Q: What does r²SCAN give for ordered CdS$_{0.4}$Se$_{0.6}$ (space group R3m, rhombohedral)?
A: The average volume per atom is 27.4 A^3/atom.

Q: What does r²SCAN give for ZnCdMg$_2$Se$_4$ (space group P3m1, trigonal)?
A: The average volume per atom is 26.0 A^3/atom.

Q: What does GGA-PBEsol give for Cu4SiGeTe6 (space group Cm)?
A: The average volume per atom is 25.8 A^3/atom.

Task: estimate the HSEsol result for ordered MgSe$_{0.75}$S$_{0.25}$ (space group R3m, rhombohedral).
Answer: average volume per atom 31.3 A^3/atom

Task: estimate the GGA-PBEsol result for Nb$_3$N$_2$ (space group R-3c, rhombohedral).
Answer: average volume per atom 12.2 A^3/atom

Q: What does r²SCAN give for Lu$_2$C$_3$N$_6$ (space group R32, rhombohedral)?
A: The average volume per atom is 15.2 A^3/atom.
Experimentally, it has a volume of 15.16 Å³/atom (293 K, diffraction).

Task: estimate the r²SCAN result for ordered GaP$_{0.2}$Sb$_{0.8}$ (space group Imm2, orthorhombic).
Answer: average volume per atom 26.9 A^3/atom

Q: What does rVV10 give for MoSSe (space group Pnnm, orthorhombic)?
A: The average volume per atom is 20.0 A^3/atom.

Q: What does r²SCAN give for Cu$_2$Ca$_2$PAs (space group P-6m2, hexagonal)?
A: The average volume per atom is 19.1 A^3/atom.

Task: estimate the GGA-PBEsol result for PtPdCo$_2$ (space group P-1, triclinic).
Answer: average volume per atom 12.8 A^3/atom

Q: What does GGA-PBEsol give for MgGeSbAs (space group I212121)?
A: The average volume per atom is 27.6 A^3/atom.

Q: What does HSE give for BiTlNaRb (space group R3m, rhombohedral)?
A: The average volume per atom is 39.9 A^3/atom.

Task: estimate the MACE-MPA-0 (machine-learned potential) result for ordered Cd$_{0.8}$Zn$_{0.2}$O (space group R3m, rhombohedral).
Answer: average volume per atom 16.1 A^3/atom

Q: What does PBEsol0 give for CaAgBi (space group Pnma)?
A: The average volume per atom is 25.7 A^3/atom.

Q: What does MACE-MPA-0 (machine-learned potential) give for PdCo$_3$Ti$_4$ (space group C2/m, monoclinic)?
A: The average volume per atom is 14.0 A^3/atom.

Q: What does r²SCAN give for Al$_{11}$Cu (space group C2/m, monoclinic)?
A: The average volume per atom is 15.5 A^3/atom.

Task: estimate the HSE06+D3 result for HfTiS2Se2 (space group C2/m).
Answer: average volume per atom 22.5 A^3/atom

Q: What does MACE-MPA-0 (machine-learned potential) give for Na6MgSn2 (space group C2/m)?
A: The average volume per atom is 29.7 A^3/atom.

Q: What does GGA-PBEsol give for MnPt6Zn5 (space group Cmmm) (remark: not the ground state)?
A: The average volume per atom is 14.0 A^3/atom.

Q: What does HSE give for Ga$_4$YLaCa$_2$Si$_2$Ge$_2$ (space group C2/m, monoclinic)?
A: The average volume per atom is 22.3 A^3/atom.

Q: What does MACE-MPA-0 (machine-learned potential) give for Mg3Cd3SeSTe4 (space group Cm)?
A: The average volume per atom is 32.5 A^3/atom.

Q: What does PET-OMAD-S (machine-learned potential) give for Al$_2$PdPt$_2$Zr$_3$Mg (space group Amm2, orthorhombic)?
A: The average volume per atom is 17.7 A^3/atom.

Q: What does Stillinger-Weber (force field) give for Cd$_5$Se$_2$STe$_2$ (space group Imm2, orthorhombic)?
A: The average volume per atom is 29.4 A^3/atom.

Q: What does HSE06+D3 give for BiAg$_2$SbO$_2$S$_2$ (space group Imma, orthorhombic)?
A: The average volume per atom is 17.0 A^3/atom.

Task: estimate the r²SCAN result for Heusler InCo$_2$Fe (space group Fm-3m, cubic).
Answer: average volume per atom 13.1 A^3/atom
Measurements on it find a volume of 11.67 Å³/atom (diffraction).

Task: estimate the HSE result for In5SbP2S3 (space group Pmm2).
Answer: average volume per atom 28.5 A^3/atom

Q: What does r²SCAN give for AgHfSc (space group Pnma, orthorhombic)?
A: The average volume per atom is 20.8 A^3/atom.

Q: What does HSE06+D3 give for ordered InSe$_{0.875}$S$_{0.125}$ (space group R3m, rhombohedral)?
A: The average volume per atom is 29.9 A^3/atom.

Task: estimate the SevenNet-l3i5 (machine-learned potential) result for Al$_4$Ni$_2$PtRu (space group P4mm, tetragonal).
Answer: average volume per atom 13.1 A^3/atom

Q: What does r²SCAN give for Cu$_4$FeSeS$_3$ (space group Cm, monoclinic)?
A: The average volume per atom is 17.2 A^3/atom.

Q: What does r²SCAN give for VNi8 (space group I4/mmm)?
A: The average volume per atom is 10.6 A^3/atom.

Q: What does r²SCAN give for In3GaAl2As2Sb4 (space group P1)?
A: The average volume per atom is 29.8 A^3/atom.